At the PET-OMat-S (machine-learned potential) level, Ni2B [I4/mcm] (+1% biaxial strain in the (110) plane) shows a strain energy E_s of 2.281 meV per atom and a ⟨σ_∥⟩ (tension positive) of 4.118 GPa.
According to PBE, Au2NiAg [F-43m] has an enthalpy of formation of 0.12 eV/atom.
According to GFN1-xTB (tight binding), SbB3N4 [P-6m2] (lattice fixed to that of AlB3N4) (remark: doubtful: it relaxed to a cell whose proportions differ from the given one's by over 8%) has a density of states within about 0.2 eV of the Fermi energy of 0.128 states/eV per atom.
According to PBEsol, NiAs-type ScTe has a density of states within about 0.2 eV of the Fermi energy of 0.764 states/eV per atom and a mean Fermi velocity ⟨v_F⟩ of 3.458 10⁵ m/s.
At the r2SCAN level, a freestanding sheet of HfSTe (remark: doubtful) shows an E_vac − E_CBM of 4.56 eV.
According to PBE, R-MnO2 (under biaxial strain of -1.5% in the (001) plane) has a distance from O to its farthest first-shell neighbor of 1.924 angstrom and a lattice strain perpendicular to the (001) planes of 2.177 %.
At the RPBE level, Nb3Mo2CN4 [Amm2] shows an enthalpy of formation of -0.67 eV/atom.
According to rev-vdW-DF2, SiH [P-3m1] (remark: doubtful) has a hole eff. mass (directional harmonic avg.) of 0.282 m₀.
According to HSE06@PBE, body-centered tetragonal ZnO (+1% uniaxial strain parallel to [001]) has a calculated lowest direct bandgap of 2.505 eV. Measurements on unstrained ZnO (adamantine, P63mc) find a band gap of 3.3 eV (300 K).
According to PBEsol, WGe2 [I4/mmm] has a calculated density of 12.24 g/cc, a ⟨d_NN⟩ of 2.673 angstrom, a unit-cell parameter a of 3.303 angstrom, a unit-cell parameter c of 8.185 angstrom and an average Ge-site bond length (10 nearest neighbors) of 2.713 angstrom. Experimentally, it has a density of 12.1 g/cm³ (MoSi2 type, X-ray density, Ge-rich limit of homogeneity range, X-ray powder diffraction) and a = 3.32, c = 8.192 Å (MoSi2 type, Ge-rich limit of homogeneity range, quenched from 77 kbar synthesis, X-ray powder diffraction).
At the PBEsol level, In2ScAlAs4 [P3m1] shows a V/N of 26.8 Å^3/atom.
At the r2SCAN level, Cd5STe4 [I4/mmm] (remark: doubtful: it includes the strain energy of another functional's geometry) shows an enthalpy of formation of -0.42 eV/atom.
According to PW91, zinc-blende GaN [F-43m] (+2.4% biaxial strain in the (110) plane, other dimensions held) has a strain energy E_s of 18.26 meV per atom and a ⟨σ_∥⟩ (tension positive) of 9.640 GPa.
According to PBEsol, YTaO4 [P4/nbm] has an enthalpy of formation of -3.32 eV/atom. When YTaO4 (M' monoclinic, P2/c) is measured, the formation enthalpy is -2067 kJ/mol, or -3.571 eV/atom (powder, 298 K, oxide melt solution calorimetry with literature oxide enthalpies).
According to PBE+D3(BJ), FeTaP2I2 [P-6m2] has a calculated density of 7.405 g/cc, a ⟨d_NN⟩ of 2.557 angstrom, a unit-cell parameter a of 3.447 angstrom, a unit-cell parameter c of 12.04 angstrom and an average I-site bond length (3 nearest neighbors) of 2.830 angstrom.
According to LDA, Hf2SnSe6 [Immm] has a density of states within about 0.2 eV of the Fermi energy of 0.430 states/eV per atom.
According to r2SCAN, K3Sb2Cl9 [P321] (+3% biaxial strain in the (0001) plane) has a V/N of 33.5 Å^3/atom.
According to PBE, Ru4GeSi3 [R3] (under biaxial strain of +1.5% in the (11-20) plane) has a strain energy E_s of 6.788 meV per atom and a ⟨σ_∥⟩ (tension positive) of 5.345 GPa.
At the revTPSS level, InCu7O4 [C2/m] (remark: doubtful: it includes the strain energy of another functional's geometry) shows an enthalpy of formation of -0.25 eV/atom.
According to PBEsol, Ag3Cu3Sn2 [Pm] (+3% biaxial strain in the (001) plane) has a V/N of 16.7 Å^3/atom.
At the PBEsol level, MnAs [Fm-3m] shows a calculated density of 6.646 g/cc, a ⟨d_NN⟩ of 2.532 angstrom, a unit-cell parameter a of 5.063 angstrom and a shortest distance between manganese and a neighbouring atom of 2.532 angstrom. Measurements on MnAs (P63/mmc) find a density of 6.3 g/cm³.
According to r2SCAN, NbP [I41md] has a c44 of 109.2 GPa, a polycrystalline Poisson's ratio ν (Hill average) of 0.254, a longitudinal wave velocity of the polycrystalline aggregate of 7.323 km/s, a polycrystalline shear wave velocity of 4.206 km/s and an elastic Debye temperature θ_D of 552.8 K. Experiment gives NbP (I41md) a C44 of 109 GPa (tetragonal non-centrosymmetric, single crystal, 77 K, ultrasound pulse-echo).
According to PBE, MoSi2C3 [Imm2] (-0.75% uniaxial strain parallel to [100]) has a unit-cell parameter a of 3.030 angstrom, a b lattice parameter of 9.661 angstrom, a unit-cell parameter c of 4.642 angstrom, a calculated density of 4.598 g/cc, a ⟨d_NN⟩ of 1.912 angstrom and a shortest Si–neighbor distance in the first coordination shell of 1.883 angstrom.
At the PBEsol level, WMo3 [C2/m] (under biaxial strain of -1% in the (010) plane) shows a density of states within about 0.2 eV of the Fermi energy of 0.566 states/eV per atom, a strain energy E_s of 5.195 meV per atom and a ⟨σ_∥⟩ (tension positive) of -5.102 GPa.
According to PBE+D3, Cu3AsP2Cl2 [Fmm2] has an enthalpy of formation of -0.11 eV/atom.
According to r2SCAN+D3(BJ), Li4AgCl5 [R-3m] has a hole eff. mass (directional harmonic avg.) of 3.050 m₀.
According to MACE-MPA-0 (machine-learned potential), AlIn2Ga3As6 [Cm] (+3.6% shear strain between [001] and [010]) has a strain energy E_s of 3.203 meV per atom and a shear component of the stress tensor of 1.112 GPa.
At the PET-OMat-S (machine-learned potential) level, Mn3WP2As2 [Pm] (remark: without LO-TO splitting) shows an ω_max(Γ) of 355 1/cm.
According to WC, a freestanding sheet of Ge2SSe (isotropic in-plane strain of -2%) has an E_vac − E_CBM of 3.34 eV.
According to PBE, AlSb (remark: doubtful: it includes the strain energy of another functional's geometry) has an enthalpy of formation of -0.17 eV/atom. Experimentally, it has a formation enthalpy of -50.2 kJ/mol (cubic, 298 K).
At the revPBE level, Ga2Al3P2As3 [Imm2] (under biaxial strain of -2% in the (100) plane) shows a calculated lowest direct bandgap of 1.395 eV.
According to PET-OMat-S (machine-learned potential), TiTaRu2 [P4/mmm] (under uniaxial strain of +2% in the [001] direction, other dimensions fixed) (remark: without LO-TO splitting) has an ω_max(Γ) of 260 1/cm.